DFT results

Within HSE12s+SOC, rhombohedral Be3Cd5S8 (R3m, No. 160) is found to have a calculated minimum direct energy gap of 2.677 eV.
cubic CuGeSb (P213, No. 198) was studied in DFT-HSE06, where its density of states within about 0.4 eV of the Fermi energy equals 0.408 states/eV per atom.
Within DFT-r2SCAN, GeS2 (I-42d) (+1.5% biaxial strain in the (001) plane) is found to have a strain energy E_s of 0.615 meV per atom and an average in-plane stress (σ_xx + σ_yy)/2 (tensile > 0) of 0.274 GPa.
Within DFT-PBEsol, rhombohedral HfLu2MgO6 (R3, No. 146) is found to have an elastic constant C33 of 195.7 GPa, an elastic constant C44 of 72.78 GPa, a Hill-averaged Poisson ratio of 0.289, a speed of sound (longitudinal, polycrystalline) of 5.302 km s⁻¹, a shear sound speed (polycrystalline) of 2.890 km s⁻¹ and a Debye temperature from elastic constants of 415.5 K.
monoclinic CNbV (P21/m, No. 11) was studied in DFT-r2SCAN, where its unit-cell parameter a equals 4.787 Å, its b-axis length equals 3.013 Å, its unit cell dimension c equals 5.224 Å, its mass density equals 6.871 g/cm^3, its average nearest-neighbor distance ⟨d_NN⟩ equals 2.087 Å and its cell angle beta (conventional cell) equals 91.32 deg.
triclinic Cd3HgMgO5 (P1, No. 1) was studied in DFT-PBEsol (remark: doubtful: the cell and its end members may not have kept one structure), where its excess enthalpy over a mechanical mixture of I-4 MgCd4O5 and I-4 MgHg4O5 equals -2.153 meV per atom.
Within DFT-PBEsol, tetragonal AsGa3P2 (P-4m2, No. 115) is found to have a ΔE_f of -0.37 eV atom⁻¹.
monoclinic La4N2S3 (C2/c, No. 15) (-3% uniaxial strain along [010]) was studied in DFT-r2SCAN (remark: without LO-TO splitting), where its ω_max(Γ) equals 542 1/cm.
orthorhombic Na2Pd3 (Immm, No. 71) was studied in DFT-r2SCAN, where its Debye temperature from elastic constants equals 194.6 K.
Experimentally, Al0.75Ga0.25N (alloy, wurtzite, P63mc) has a band gap of 5.25 eV (film, 300 K, deep-UV photoluminescence). Within GW (G0W0 from PBE), rhombohedral Al3GaN4 (R3m, No. 160) (+1% biaxial strain in the (0001) plane) is found to have a calculated band gap E_g of 4.12 eV.
tetragonal LaRu2ScSn2 (P4mm, No. 99) was studied in optB88-vdW (remark: doubtful: it includes the strain energy of another functional's geometry), where its ΔE_f equals -0.47 eV atom⁻¹.
Within DFT-r2SCAN, tetragonal PV (I41md, No. 109) (on the lattice of WP) is found to have a density of states within about 0.2 eV of the Fermi energy of 0.328 states/eV per atom and an average Fermi velocity of 2.213 10⁵ m/s.
orthorhombic CdSeTeZn (I212121, No. 24) (at 8 GPa) was studied in PBE0-1/3, where its calculated minimum direct energy gap equals 3.065 eV.
Within PET-OMAD-S (machine-learned potential), trigonal N3TaV2 (P31m, No. 157) is found to have a bulk modulus of 226 GPa.
Within DFT-PBEsol, rhombohedral BGa3Sb4 (R3m, No. 160) is found to have an average volume per atom of 25.8 Å^3/atom.
Within CHGNet 0.3.0 (machine-learned potential), tetragonal Nb3Ta2Ti (P4/mmm, No. 123) (+3% uniaxial strain along [110]) (remark: without LO-TO splitting) is found to have an ω_max(Γ) of 143 1/cm.
Within vdW-DF-C09, orthorhombic Ir2Mn (Cmmm, No. 65) (remark: doubtful: it includes the strain energy of another functional's geometry) is found to have a ΔE_f of -0.11 eV atom⁻¹.
trigonal Hf2SSe3 (P-3m1, No. 164) was studied in SOGGA11, where its electron effective mass equals 0.46 m_0.
rhombohedral BaHNSr (R3m, No. 160) was studied in DFT-HSE06, where its calculated band gap E_g equals 2.64 eV.
rhombohedral Hg5Mg2Te7 (R3m, No. 160) was studied in DFT-HSE06, where its calculated minimum direct energy gap equals 0.357 eV and its hole conductivity effective mass (directional harmonic mean) equals 0.096 m_0.
trigonal Al2As6BGa3 (P3m1, No. 156) was studied in MS2, where its ΔE_f equals -0.27 eV atom⁻¹.
Within DFT-PBEsol, hexagonal Al5Cr (P6322, No. 182) (on the lattice of MoAl5) is found to have a calculated band gap E_g of 0.00 eV.
monoclinic AlGa3NPSb2 (Pm, No. 6) was studied in BEEF-vdW, where its average volume per atom equals 21.8 Å^3/atom.
Within DFT-PBEsol, hexagonal CoHfP (P-6m2, No. 187) is found to have an average volume per atom of 14.0 Å^3/atom.